CaZnGeSe4 (I-4)
functional: PET-MAD-S 1.6 (machine-learned potential)
heat of formation: -0.97 eV atom⁻¹

Zr4S5Te3 (#156)
functional: r2SCAN+D3(BJ)
lowest q = 0 optical phonon frequency ν_opt (minus sign if imaginary): 14.49 1/cm

Ti2Nb2Ru (#166)
functional: DFT-r2SCAN
remark: without LO-TO splitting
ω_max(Γ): 272 1/cm

MgTa2O6 (C2/m)
functional: DFT-r2SCAN
density ρ: 7.198 g/cm³
mean nearest-neighbour distance: 1.880 angstrom
lattice parameter a: 9.834 angstrom
length of lattice vector b: 3.755 angstrom
c-axis length: 6.672 angstrom
interaxial angle β in the conventional cell: 115.4 degrees

AlInSbBi (Pmm2)
functional: PET-OMAD-S+D3(BJ) (machine-learned potential)
lowest q = 0 optical phonon frequency ν_opt (minus sign if imaginary): 37.53 1/cm

BaNi2As2 (#139), constrained to the BaRu2As2 lattice
functional: mBEEF
density of states within about 0.2 eV of the Fermi energy: 0.714 states/eV per atom

2H-ZnS, +6.75% [1-100]/[0001] shear strain
functional: Stillinger-Weber (force field)
remark: without LO-TO splitting
ω_max(Γ): 474 1/cm
experimental value: unstrained ZnS (F-43m): highest zone-centre phonon = 277.5 cm⁻¹ (16 K, Raman scattering)

2H-CdI2
functional: r2SCAN+rVV10
volume per atom: 36.2 A^3/atom
experimental value: CdI2 (P3m1): volume = 35.47 Å³/atom (diffraction)

NaInO2 (R-3m)
functional: DFT (LDA)
remark: doubtful
harmonic mean of the directional hole effective masses: 1.322 m_0

CsMgCl3 (#221), constrained to the CsCdCl3 lattice
functional: DFT-r2SCAN
mean nearest-neighbour distance: 2.848 angstrom
mean distance between the magnesium site and the 6 closest atoms: 2.630 angstrom

Ag3BiSe4 (#12)
functional: DFT-r2SCAN
remark: without LO-TO splitting
ω_max(Γ): 190 1/cm

LaNi4Zn (Cmmm)
functional: DFT-PBEsol
lowest q = 0 optical phonon frequency ν_opt (minus sign if imaginary): 90.47 1/cm